Simulation summary

[DFT-PBEsol] CaF2-type nickel disilicide, under uniaxial strain of +1% in the [110] direction: volume per atom = 13.1 Å^3/atom [lab value: unstrained NiSi2 (Fm-3m): volume 13.17 Å³/atom (diffraction)]
[DFT-PBEsol] alpha-strontium metasilicate, under biaxial strain of -0.8% in the (100) plane: volume per atom = 14.6 Å^3/atom [lab value: unstrained SrSiO3 (C2/c): volume 14.87 Å³/atom (293 K, diffraction)]
[DFT-r2SCAN] rhombohedral AlIn7Sb8 (R3m, #160): volume per atom = 34.5 Å^3/atom
[r²SCAN-L] monoclinic Al4AsInSb4 (Cm, #8): volume per atom = 28.9 Å^3/atom